{"compound": "rock salt ytterbium(II) sulfide", "space_group": "Fm3̄m", "method": "revPBE+D3", "lattice parameter along the a axis [angstrom]": 5.466, "experiment": "a = 5.699 Å (polycrystal, 300 K, X-ray diffraction)"}
{"compound": "SrGe2", "space_group": "P-3m1", "method": "GGA-PBEsol", "lattice parameter along the a axis [angstrom]": 4.111, "lattice parameter c [angstrom]": 5.061, "experiment": "a = 4.104, c = 5.165 Å (experimental value quoted from Evers et al.)"}
{"compound": "C15 LaPt2", "space_group": "Fd-3m", "method": "rVV10", "lattice parameter along the a axis [angstrom]": 7.952, "experiment": "a = 7.781 Å (diffraction)"}
{"compound": "SiB6", "space_group": "Pm-3m", "method": "GGA-PBEsol", "lattice parameter along the a axis [angstrom]": 4.112, "experiment": "a = 4.13 Å (diffraction)"}
{"compound": "D022 TaPd₃", "method": "r²SCAN", "lattice parameter along the a axis [angstrom]": 3.902, "lattice parameter c [angstrom]": 8.021, "experiment": "a = 3.89 Å (TiAl3 type (DO22))"}
{"compound": "fluorite-type cobalt disilicide", "space_group": "Fm3̄m", "method": "optB88-vdW", "lattice parameter along the a axis [angstrom]": 5.371, "experiment": "a = 5.365 Å (300 K)"}
{"compound": "alpha-calcium tetraborate", "method": "MS2", "lattice parameter along the a axis [angstrom]": 7.831, "b-axis length [angstrom]": 9.873, "lattice parameter c [angstrom]": 14.390, "lattice parameter β [°]": 121.34}
{"compound": "α-PbAlO(BO₃)", "method": "r2SCAN+D3", "lattice parameter along the a axis [angstrom]": 6.935, "b-axis length [angstrom]": 5.729, "lattice parameter c [angstrom]": 8.048, "experiment": "a = 6.921, b = 5.713, c = 8.021 Å (295 K, powder neutron diffraction, on the paper's own axes)"}
{"compound": "D022 VPt3", "space_group": "I4/mmm", "method": "r2SCAN0", "lattice parameter along the a axis [angstrom]": 3.888, "lattice parameter c [angstrom]": 7.859, "experiment": "a = 3.839, c = 7.796 Å (diffraction)"}
{"compound": "magnesium aluminium oxide spinel", "space_group": "Fd3̄m", "method": "revPBE", "lattice parameter along the a axis [angstrom]": 8.219, "experiment": "a = 8.083 Å (face-centred cubic)"}
{"compound": "lead hafnium oxide", "space_group": "Pbam", "method": "r2SCANh", "lattice parameter along the a axis [angstrom]": 5.863, "b-axis length [angstrom]": 11.719, "lattice parameter c [angstrom]": 8.174, "experiment": "a = 5.84, b = 11.7, c = 8.19 Å (single crystal, 295 K, single-crystal X-ray diffraction, on the paper's own axes)"}
{"compound": "tantalum(III) chloride", "space_group": "C2/m", "method": "r2SCAN+rVV10", "lattice parameter along the a axis [angstrom]": 6.142, "b-axis length [angstrom]": 9.821, "lattice parameter c [angstrom]": 6.362, "lattice parameter β [°]": 106.49}